Calculated properties

ErCo3Si2 [No. 194]
functional: r2SCAN
bulk modulus: 188 GPa

Tb2CdTe4 [Fd-3m]
functional: r2SCAN+rVV10
density: 6.33 g/cm³
energy above competing phases: 24 meV/atom

Cr5B3(001) surface [No. 140], no spin
functional: r2SCAN
work function: 4.75 eV
observed: Cr5B3 (I4/mcm): work function 2.72 eV (extrapolated to 0 K from linear high-temperature dependence)

Cs2AsP2 [No. 69]
functional: r2SCAN+rVV10
formation energy: -0.59 eV/atom

Na2Si6O13 [No. 15]
functional: r2SCAN
formation energy: -2.89 eV/atom

Mg3Mo4N8 [P63/mmc], neutral N vacancy, N-rich
functional: r2SCAN
formation energy: 1.11 eV

Sc4Sn3O12 [No. 2]
functional: r2SCAN
density: 5.48 g/cm³
energy above competing phases: 30 meV/atom
cohesive energy: 6.04 eV/atom

KLiBa2B12Se2 [C2221]
functional: r2SCAN
mean surface energy of the equilibrium shape: 0.80 J/m²
share of the equilibrium shape on its main form of face: 59 %
flatness of the equilibrium shape: 3.44
elongation of the equilibrium shape: 1.01
sphericity of the equilibrium shape: 0.72
formation energy of a 5 nm particle: -0.545 eV per atom

LiCuHf2N2Se2 [No. 10]
functional: HSE06
volume: 15.2 Å³/atom

Ta7MoN8 [No. 187]
functional: PBEsol
bulk modulus: 365 GPa

BaCa7N4 [No. 11]
functional: r2SCAN+rVV10
formation energy: -0.85 eV/atom

LiMnTe2 [No. 122]
functional: r2SCAN
net magnetic moment: 1.00 μB/atom

Ba2FeO3I [No. 129], scheme: MBD-FI, parts: layers
functional: HSE06 without dispersion (on r2SCAN+rVV10's structures)
exfoliation energy in HSE06 without a dispersion term: -1.6 meV/Å²

cuprite-type Ag2O
functional: the study of doping limits (r2SCAN, against HSE06's band edges)
n-type doping limit below the conduction-band bottom: -0.53 eV
p-type doping limit above the valence-band top: -0.35 eV

LaP5O14 [P21/c]
functional: r2SCAN
volume: 13.3 Å³/atom

Ag2GeTeO6 [No. 146]
functional: G0W0 with spin-orbit coupling
theoretical band gap: 2.23 eV

Sr2BeSi [No. 160]
functional: r2SCAN
volume: 29.9 Å³/atom

Hf8Os7Au [No. 221], no spin
functional: r2SCAN
volume: 17.3 Å³/atom

Ni8Ru [No. 139]
functional: r2SCAN
formation energy: 0.04 eV/atom

NaCuZnTe2 [No. 156]
functional: HSE06
theoretical least direct gap: 1.10 eV
theoretical band gap with spin-orbit coupling: 0.92 eV
density: 5.17 g/cm³
energy above competing phases: 34 meV/atom

Zn2ZrTe4 [R-3m]
functional: r2SCAN
volume: 31.6 Å³/atom

Yb4Mg2Sb2S3 [No. 164]
functional: r2SCAN+rVV10
bulk modulus: 55 GPa

TaW2Pt [P4/nmm], (001) surface
functional: r2SCAN
work function: 5.31 eV

Ca5Pt3 [No. 140]
functional: r2SCAN
volume: 24.2 Å³/atom

SrNd2Co2Si3O12 [No. 142]
functional: r2SCAN+U
shear modulus: 75 GPa
Young's modulus: 193 GPa

tausonite (SrTiO3)
functional: HSE06
theoretical least direct gap: 3.71 eV
observed: smallest direct gap 3.75 eV (perovskite, ellipsometry)

W7Tc5Zn2Si22 [No. 65]
functional: PBEsol
net magnetic moment: 0.00 μB/atom

K2HfZr3N6 [Amm2]
functional: r2SCAN
volume: 15.6 Å³/atom

pre-perovskite PbTiO3
functional: HSE06
theoretical least direct gap: 3.61 eV
density: 6.80 g/cm³
energy above competing phases: -18 meV/atom
observed: PbTiO3 (P4mm): density 7.9 g/cm³ (single crystal)

LaMo6Se6S2 [No. 148]
functional: PBEsol
volume: 19.8 Å³/atom

Cu16Cd7PdSi8Te8S24 [No. 8]
functional: r2SCANh
density: 4.86 g/cm³
energy above competing phases: 65 meV/atom

Ti2Si2PSe [No. 11]
functional: r2SCAN
density: 4.69 g/cm³
energy above competing phases: 93 meV/atom
cohesive energy: 4.92 eV/atom
states at Fermi level: 0.29 per eV per atom